Simulation summary

At the rVV10 level, intermetallic VPd6In [P4/mmm] shows a mean atomic volume of 15.9 A^3/atom.
At the r²SCAN level, TaNbWMo [P-43m] shows a density of 13.74 g/cm3, a mean nearest-neighbour distance of 2.787 angstrom and a lattice parameter a of 6.444 angstrom. Experiment gives TaNbWMo (bcc, Im-3m) a density of 13.75 g/cm³ (as-cast, near-equiatomic).
At the r²SCAN level, antimony telluride [R-3c] (+2% uniaxial strain along [1-100]) shows a lattice parameter a of 7.758 angstrom and a density of 5.684 g/cm3. In experiments on unstrained Sb2Te3 (R-3m), the density is 6.44 g/cm³ (298 K).
According to r²SCAN, the gold tin antimonide Au2SnSb [P-6m2] has a N(E) within ~0.2 eV of EF of 0.406 states/eV per atom.
At the optB88-vdW+SOC level, the iron palladium manganese nitride FePdMn2N [P4/mmm] shows a magnetization M of 1.53 μB/atom.
At the GGA-PBEsol level, the vanadium aluminum oxide V2AlO6 [C2/m] shows a mean atomic volume of 12.3 A^3/atom.
At the GGA-PBEsol level, the molybdenum cobalt silicide MoCoSi [Pnma] shows an E_form of -0.55 eV/atom.
At the HSEsol level, intermetallic Au2CoSn [P4/mmm] (remark: doubtful: the run may have ended in a false, metastable or unconverged electronic or spin state) shows a magnetization M of 0.57 μB/atom.
At the GGA-PBEsol level, the platinum gold oxide PtAuO2 [P2/m] (-3% uniaxial strain along [001], other dimensions held) shows a N(E) within ~0.2 eV of EF of 0.392 states/eV per atom, an E(ε) − E(0) of 7.843 meV atom⁻¹ and a uniaxial normal stress (compression negative) of -5.611 GPa.
At the TPSS level, ordered In0.4Al0.6P [R3m] (+1% biaxial strain in the (0001) plane) shows an orientationally averaged effective hole mass (harmonic average) of 0.321 m₀.
According to HSE06, lead metatantalate [P4/mmm] has a calculated electronic band gap of 3.36 eV.
At the GGA-PBEsol level, TiV3Mn4 [Fmmm] shows a N(E) within ~0.4 eV of EF of 0.588 states/eV per atom, a spin polarisation in the vicinity of the Fermi level of -9.38 %, a maximum local spin moment of 0.232 μB and an E − E(Pmmm ordering) of 2.234 meV atom⁻¹.
At the r2SCAN0 level, foordite (tin niobate) shows a calculated electronic band gap of 3.37 eV. In the lab, SnNb2O6 (C2/c) shows a band gap of 2.4 eV.
According to GGA-PBEsol, intermetallic Os2Fe4GaSn [Amm2] (+1.2% biaxial strain in the (010) plane) has a lattice parameter a of 4.327 angstrom, a cell length b of 5.295 angstrom, a unit-cell edge length c of 9.444 angstrom, a density of 12.16 g/cm3, a mean nearest-neighbour distance of 2.534 angstrom and a shortest center-to-vertex distance in the Os coordination polyhedron of 2.578 angstrom.
According to r²SCAN, intermetallic Y2ZnAl [P4/mmm] has an E_form of -0.45 eV/atom.
At the r²SCAN level, silica [P21/c] shows an electron effective mass of 0.51 m₀. As measured, SiO2 (amorphous) has an electron mass of 0.5 m_e (film, tunnelling effective mass, thermally grown thin oxide, Fowler-Nordheim tunnelling).